DFT results

Task: estimate the revPBE+D3 result for andradite garnet Ca3Fe2O12Si3.
Answer: elastic constant C33 254 GPa, elastic constant C44 73.9 GPa and elastic constant C66 73.9 GPa
When it is measured, the C44 is 85 GPa (andradite, garnet, single crystal, 298 K, 96 mol% andradite).

Task: estimate the PBE+U result for InVO4 (Cmcm).
Answer: elastic constant C33 131 GPa, elastic constant C44 43.2 GPa and elastic constant C66 33.7 GPa

Task: estimate the AM05 result for rhombohedral tetraboron carbide.
Answer: elastic constant C33 524 GPa, elastic constant C44 138 GPa and elastic constant C66 189 GPa

Task: estimate the r2SCAN result for forsterite (dimagnesium silicate).
Answer: elastic constant C33 334 GPa, elastic constant C44 84.1 GPa and elastic constant C66 69.7 GPa

Q: What does r2SCAN give for zinc-blende AlP (F-43m)?
A: The elastic constant C33 is 137 GPa, the elastic constant C44 is 66.8 GPa and the elastic constant C66 is 66.8 GPa.

Task: estimate the r²SCANh result for bcc elemental iron.
Answer: elastic constant C33 212 GPa, elastic constant C44 94.2 GPa and elastic constant C66 94.2 GPa
Measurements on it find a C44 of 117 GPa (single crystal, 298 K).

Q: What does r2SCAN give for orthorhombic caesium thiocyanate (Pnma, orthorhombic)?
A: The elastic constant C33 is 27.5 GPa, the elastic constant C44 is 2.5 GPa and the elastic constant C66 is 3.3 GPa.

Q: What does HSEsol give for manganese aluminum oxide spinel (Fd-3m, cubic)?
A: The elastic constant C33 is 287 GPa, the elastic constant C44 is 114 GPa and the elastic constant C66 is 114 GPa.
Experimentally, MnAl2O4 (Fd-3m) has a C44 of 124.9 GPa (single crystal, Brillouin scattering).

Task: estimate the r²SCAN0 result for hexagonal cesium manganese tribromide (P6_3/mmc, hexagonal).
Answer: elastic constant C33 41.8 GPa, elastic constant C44 1.9 GPa and elastic constant C66 9.2 GPa
In experiments on it, the C33 is 39.3 GPa (single crystal, 298 K, ultrasonic phase comparison) and the C44 is 2.9 GPa (single crystal, 298 K, ultrasonic phase comparison).

Task: estimate the optB88-vdW result for hexagonal tungsten tetraboride (P6_3/mmc, hexagonal).
Answer: elastic constant C33 948 GPa, elastic constant C44 135 GPa and elastic constant C66 213 GPa

Q: What does rev-vdW-DF2 give for tetragonal BaMn2P2 (I4/mmm, tetragonal)?
A: The elastic constant C33 is 121 GPa, the elastic constant C44 is 54.2 GPa and the elastic constant C66 is 82.4 GPa.

Q: What does OFR2 give for gamma titanium monoaluminide?
A: The elastic constant C33 is 187 GPa, the elastic constant C44 is 123 GPa and the elastic constant C66 is 48.2 GPa.